Calculated properties

We ran DFT-PBE on Hg3 Ni2 Sb3 (Pn-3m, No. 224) and found that its net magnetic moment μ is 0.00 μB per atom. We ran SevenNet-l3i5 (machine-learned potential) on B2 AuLu and found that its longitudinal acoustic velocity (polycrystalline average) is 2.976 km/s, its polycrystalline shear wave velocity is 1.231 km/s and its Θ_D (elastic) is 147.8 K. We ran DFT-PBE on thallium chloride (Fm-3m, No. 225) (+2.25% shear strain between [110] and [001]) and found that its strain energy is 0.254 meV per atom and its shear stress τ is 0.094 GPa. When C2 Pb1 Si2 Sn1 (Imm2, No. 44) is calculated with WC, the N(E) within ~0.2 eV of E_F is 0.277 states/eV per atom. As measured, unstrained SiC (3C, F-43m) has an electronic permittivity of 6.52 (index squared extrapolated to zero photon energy, refractive index extrapolation). As measured, unstrained SiC (cubic, F-43m) has a refractive index of 2.65 (at 589 nm). As measured, unstrained SiC (phase not stated) has a size of the birefringence of 0.043 (single crystal, at 589 nm). When 3C-silicon carbide (+2% biaxial strain in the (001) plane, other dimensions held) is calculated with DFT-PBEsol, the lowest optical phonon frequency at Γ (imaginary shown as negative) is 750.2 1/cm, the mean high-frequency relative permittivity is 7.191, the n_∞ (orientational average) is 2.682 and the extraordinary minus ordinary refractive index is -0.017. We ran DFT-r2SCAN on Na2Mn2PAs (P4mm) (no spin) and found that its N(E) within ~0.4 eV of E_F is 0.786 states/eV per atom. Experiment gives Au1 Cu1 (P4/mmm) a volume of 14.39 Å³/atom (diffraction). When Au1 Cu1 (P-6m2, No. 187) is calculated with DFT-PBE, the mean atomic volume is 15.3 Å3/atom. When Zr2NbN3 (Immm) is calculated with PET-OMat-S (machine-learned potential), the mean atomic volume is 11.7 Å3/atom. When O4 Ta1 Ti1 (R-3m, No. 166) is calculated with CHGNet 0.3.0 (machine-learned potential) (remark: without LO-TO splitting), the highest-frequency Γ mode without LO–TO splitting is 568 1/cm. We ran DFT-HSE06 on Hf1 O7 Ti1 Y2 (Cm, No. 8) (+1% biaxial strain in the (100) plane) and found that its theoretical bandgap energy is 5.92 eV. When Ge1 Hf1 N4 Si1 (Cm, No. 8) (+2.4% biaxial strain in the (001) plane, other dimensions held) is calculated with DFT-PBE, the ⟨d_NN⟩ is 1.865 angstrom, the shortest Hf–neighbor distance in the first coordination shell is 2.058 angstrom and the maximum distance from Hf to its first-shell neighbors is 2.294 angstrom. We ran DFT-PBEsol on Ta3NbO10 (Cm) and found that its ΔE_f is -2.86 eV atom⁻¹.